Calculated properties

[vdW-DF-cx] rhombohedral ordered Mg₀.₂Cd₀.₈Se [R3m, No. 160]: calculated band-gap energy = 0.70 eV
[rVV10] orthorhombic Ga₂Te₅ (digallium pentatelluride) [Cmc2₁, No. 36]: calculated band-gap energy = 0.68 eV; vs experiment: Ga2Te5 (I4/m): smallest direct gap = 1.36 eV (film, optical absorption corrected for scattering)
[HSE06] orthorhombic GaMgAsO [Pca2₁, No. 29]: calculated band-gap energy = 1.78 eV
[HISS] Mg4ZnSe5 [R3m], +3% uniaxial strain along [1-100]: calculated band-gap energy = 3.26 eV
[HSE06] hexagonal ZnHf₄C₂S [P6̄m2, No. 187]: calculated band-gap energy = 0.00 eV
[LDA] monoclinic ReLiCl₆ [C2/m, No. 12]: calculated band-gap energy = 0.00 eV
[DD-r2SCANH] rhombohedral KHI₂ [R3̄m, No. 166]: calculated band-gap energy = 6.42 eV
[WC] hexagonal diamond Sn [P63/mmc], -0.5% biaxial strain in the (0001) plane: calculated band-gap energy = 0.00 eV; vs experiment: unstrained Sn (α): band gap = 0.0 eV (0 K, direct)
[LDA] monoclinic NbTiC [Cm, No. 8]: calculated band-gap energy = 0.00 eV
[DD-RSH-CAM] rhombohedral TaAg₃SSe₃ [R3m, No. 160]: calculated band-gap energy = 3.26 eV
[HISS] orthorhombic PdPtZr₂ [Cmmm, No. 65]: calculated band-gap energy = 0.00 eV
[GGA-PBEsol] orthorhombic MoFeTi [Imma, No. 74]: calculated band-gap energy = 0.00 eV
[B3LYP] trigonal PdNiMnO₆ [P312, No. 149]: calculated band-gap energy = 2.73 eV
[r²SCAN] HfNbRuZn [I4/mmm], +2.25% shear strain between [001] and [110]: calculated band-gap energy = 0.00 eV
[PBE0] Sc2InAlN4 [Pm]: calculated band-gap energy = 3.73 eV
[mBEEF] cubic dirubidium sulfide: calculated band-gap energy = 2.60 eV
[HSE06] LiNbO3-type ZnSnO3 [R3c], +2.25% uniaxial strain along [0001], other dimensions held: calculated band-gap energy = 2.93 eV; vs experiment: unstrained ZnSnO3 (R3c): band gap = 3.4 eV
[LDA] Zr3Cu4Ge2 [P-62m]: calculated band-gap energy = 0.00 eV
[r²SCAN] tetragonal Ag₂WS₄ (silver tetrathiotungstate) [I4̄2m, No. 121]: calculated band-gap energy = 1.43 eV
[DD-PBE0] Se4O9 [R-3], -1% biaxial strain in the (0001) plane: calculated band-gap energy = 3.15 eV
[HSE12] Cd4Hg2Se4TeS [Cm]: calculated band-gap energy = 0.96 eV
[GGA-PBEsol] orthorhombic CrNb₃ [Immm, No. 71]: calculated band-gap energy = 0.00 eV
[LDA] trigonal ordered TiS₁.₂₅Te₀.₇₅ [P3m1, No. 156], +2.4% strain applied along the [112̄0] axis: calculated band-gap energy = 0.00 eV
[HISS] rhombohedral PbLu₂I₂ [R3̄m, No. 166]: calculated band-gap energy = 0.54 eV